Calculated properties

Crystal, Symmetry, Theory, Remark, Result, measured
orthorhombic CsAlTiO4, Imm2, r2SCAN, -, volume per atom 18.4 Å³/atom, -
orthorhombic NaGe2N3, Cmc2_1, AFQMC on the volume (against r2SCAN), -, auxiliary-field quantum Monte Carlo correction to the volume 0.4 %, -
CrNb2S4, Cc, r2SCAN+rVV10, -, degree of spin polarisation of a current flowing in the best direction 0.0 %; largest altermagnetic band splitting 0.00 eV; mean altermagnetic spin-splitting energy ⟨ΔE⟩ 0.000 eV; energy gain of the most stable altermagnetic configuration over the lowest non-altermagnetic one -38.1 meV per magnetic atom, -
tetragonal TlGaTe2, I4/mcm, G0W0 with spin-orbit coupling, -, calculated band-gap energy 1.06 eV, band gap = 0.84 eV (thermal gap from electrical transport)
orthorhombic ZnAlPSe, Pmn2_1, r2SCAN, -, ΔEf -0.79 eV/atom, -
cubic Lu2NiCd, Fm-3m, PBE, -, magnetic moment per atom 0.00 μ_B/atom, -
hexagonal La3AgCd3Sn2, P-62m, r2SCAN, -, mass density 7.49 g cm⁻³; formation energy ΔEcp relative to the most competing phases -13 meV atom⁻¹; E_coh 3.35 eV/atom; total DOS at the Fermi energy 0.33 per eV per atom, -
cubic NaBa2ReO6, Fm-3m, r2SCAN, -, G 53.4 GPa; elastic modulus 135 GPa, -
Sr2PtH4, I4/mmm, DD-r2SCANH with spin-orbit coupling, -, calculated band-gap energy 1.58 eV, -
orthorhombic MnPdO3, Fddd, r2SCAN+U, -, mass density 5.95 g cm⁻³; formation energy ΔEcp relative to the most competing phases 253 meV atom⁻¹, -
tetragonal LiYSiO4, I-4, HSE06, -, calculated band-gap energy 6.57 eV, -
rutile-type CrO2, -, r2SCAN, -, mass density 4.94 g cm⁻³; formation energy ΔEcp relative to the most competing phases -36 meV atom⁻¹; E_coh 5.24 eV/atom; total DOS at the Fermi energy 0.14 per eV per atom, "density = 4.89 g/cm³ (rutile, X-ray density), cohesive energy = 5.16 eV per atom"
trigonal Na2Al2O(BO3)2, P312, r2SCAN, -, calculated direct band gap 5.11 eV, -
cubic RbClO4, F-43m, r2SCAN, -, high-frequency dielectric constant ε∞ (r2SCAN) 2.07, -
tetragonal NpZrC2, P4/nmm, r2SCAN, -, volume per atom 14.5 Å³/atom, -
tetragonal CaCuN, I4/mmm, r2SCAN, -, volume per atom 16.1 Å³/atom, -
RbTlSn2Se6, P1, r2SCAN, -, volume per atom 33.1 Å³/atom, -
hexagonal Ag3Sb, P6_3/mmc, PBEsol, -, mass density 9.91 g cm⁻³; total DOS at the Fermi energy 0.26 per eV per atom, Ag3Sb (phase not stated): density = 9.88 g/cm³
Ba2ScSbO6, Fm-3m, diffusion Monte Carlo on cohesion (with LDA's fixed nodes), -, diffusion Monte Carlo cohesive energy 5.64 eV/atom, -
trigonal Pd4SbTe7, P3m1, vdW-DF-cx, -, volume per atom 24.1 Å³/atom, -
tetragonal PtIn4, I4_1/amd, r2SCAN, -, ΔEf -0.34 eV/atom, -
SmZnSn2, P4/nmm, r2SCAN, 4f moments left out, magnetic moment per atom 0.00 μ_B/atom, -
Cs4Rb3Fe2F11, I4mm, r2SCAN+U, -, mass density 4.46 g cm⁻³; formation energy ΔEcp relative to the most competing phases 3 meV atom⁻¹, -
hexagonal La3Pd3GeP2, P6_3/mmc, r2SCAN, -, mass density 7.37 g cm⁻³; formation energy ΔEcp relative to the most competing phases 2 meV atom⁻¹; E_coh 5.16 eV/atom; total DOS at the Fermi energy 0.19 per eV per atom, -
monoclinic BiGa(BO3)2, C2, HSE06, -, calculated band-gap energy 5.56 eV, -
orthorhombic CsNb2O4, Pmc2_1, r2SCAN, -, magnetic moment per atom 0.07 μ_B/atom, -
MnPt15Al4, Cmmm, r2SCAN, -, calculated band-gap energy 0.00 eV, -
monoclinic NaOs2Cl6, C2/m, r2SCAN, -, highest magnetic moment on any atom 0.36 μB; volume magnetization μ0M 0.00 T; min(E_non-FM) − EFM 0.0 meV per magnetic atom, -
orthorhombic NaCl·H2O, Pmma, r2SCAN+rVV10, -, calculated direct band gap 5.77 eV, -
orthorhombic PbTi2O5, Ima2, r2SCAN, -, volume per atom 12.9 Å³/atom, -
B1 NaH, -, PBE, -, volume per atom 14.1 Å³/atom, volume = 14.53 Å³/atom (diffraction)
triclinic RuP4, -, mBJ, -, calculated Eg^dir − Eg (mBJ) 0.17 eV, -